Formula, Space group, Case, Functional, Volume [Å³/atom], lab value
hafnium(IV) nitride, No. 220, -, PET-OMAD-S (machine-learned potential), 15.0, -
Y2LuScO6 (yttrium lutetium scandium oxide), No. 156, "P3m1 configuration, 40% heteroatomic pairs", SevenNet-l3i5 (machine-learned potential), 13.0, -
NbCoNiSi2 (niobium cobalt nickel silicide), No. 119, -, PET-OMat-S (machine-learned potential), 12.9, -
NiCuAl, P3m1, +2.4% biaxial strain in the (10-10) plane, GGA-PBE, 12.8, -
CrMoB8 (chromium molybdenum boride), No. 12, -, PET-OMat-S (machine-learned potential), 8.0, -
GaAlNAs, No. 160, -, r²SCAN, 16.6, -
MgSnS2 (magnesium tin sulfide), No. 129, pressurized to 2 GPa, rVV10, 24.2, -
LuPb2NbO6 (lutetium lead niobium oxide), No. 123, -, CHGNet 0.3.0 (machine-learned potential), 14.7, -
AlB2-type titanium diboride, -, -, r²SCAN, 8.5, volume = 8.55 Å³/atom (diffraction)
Sn4S5Se3, No. 8, [100] axis strained uniaxially by +1.6%, GGA-PBEsol, 24.6, -
ZrTiO4, Cm, +2% biaxial strain in the (001) plane, GGA-PBEsol, 13.5, -
HfVSi4 (hafnium vanadium silicide), No. 38, pressurized to 10 GPa, SevenNet-0 (machine-learned potential), 13.9, -
tetragonal perovskite SRO, No. 140, -, GGA-PBEsol, 11.9, SrRuO3 (Pnma): volume = 12.08 Å³/atom (diffraction)
W3MoGeSi7, No. 38, -3% (010) biaxial strain, GGA-PBE, 13.3, -
Ge7Si, No. 25, +1.5% (100) biaxial strain, GGA-PBEsol, 23.1, -
TiSnS4 (titanium tin sulfide), No. 156, [11-20] axis strained uniaxially by -2.25%, PBE+D3(BJ), 20.4, -